Calculated properties

Cs2S3Si (C2/m)
functional: r2SCAN+rVV10
modulus of rigidity: 8.3 GPa
E: 21.8 GPa
transverse contraction ratio: 0.31
mass density: 3.32 g cm⁻³
modulus of hydrostatic compression: 19.0 GPa
A_U: 2.7

InVF6 (P-31c)
functional: r2SCAN+U
modulus of rigidity: 30.2 GPa
E: 72.4 GPa
transverse contraction ratio: 0.20
mass density: 4.42 g cm⁻³
modulus of hydrostatic compression: 37.4 GPa
A_U: 1.5

SrRuO3 (C2/m)
functional: r2SCAN
modulus of rigidity: 69.5 GPa
E: 177 GPa
transverse contraction ratio: 0.28
mass density: 6.13 g cm⁻³
modulus of hydrostatic compression: 131 GPa
A_U: 0.58
experimental value: SrRuO3 (Pnma): shear modulus 60.1 GPa (sound velocities), Young's modulus 161 GPa (sound velocities), Poisson's ratio 0.343 (polycrystal, 97% dense, ultrasonic pulse-echo); SrRuO3 (orthorhombic perovskite, Pnma): bulk modulus 192 GPa (powder, 300 K, high-pressure XRD equation of state); SrRuO3 (orthorhombic, Pnma): density 6.484 g/cm³

CoNdSi (P4/nmm)
functional: r2SCAN
modulus of rigidity: 42.0 GPa
E: 105 GPa
transverse contraction ratio: 0.24
mass density: 6.72 g cm⁻³
modulus of hydrostatic compression: 62.7 GPa
A_U: 2.3

Ta3Mo2Pt (P4/mmm)
functional: r2SCAN
modulus of rigidity: 82.1 GPa
E: 222 GPa
transverse contraction ratio: 0.35
mass density: 15.4 g cm⁻³
modulus of hydrostatic compression: 245 GPa
A_U: 0.53

CrFe2Ni (I4/mmm)
functional: r2SCAN
modulus of rigidity: 90.9 GPa
E: 228 GPa
transverse contraction ratio: 0.26
mass density: 7.86 g cm⁻³
modulus of hydrostatic compression: 155 GPa
A_U: 1.9

C8H7CuIN3 (P-1)
functional: r2SCAN+rVV10
modulus of rigidity: 5.8 GPa
E: 15.3 GPa
transverse contraction ratio: 0.33
mass density: 2.51 g cm⁻³
modulus of hydrostatic compression: 15.1 GPa
A_U: 2.6

AgRhSr2 (P21/m)
functional: r2SCAN
modulus of rigidity: 18.6 GPa
E: 48.0 GPa
transverse contraction ratio: 0.29
mass density: 5.72 g cm⁻³
modulus of hydrostatic compression: 38.1 GPa
A_U: 0.31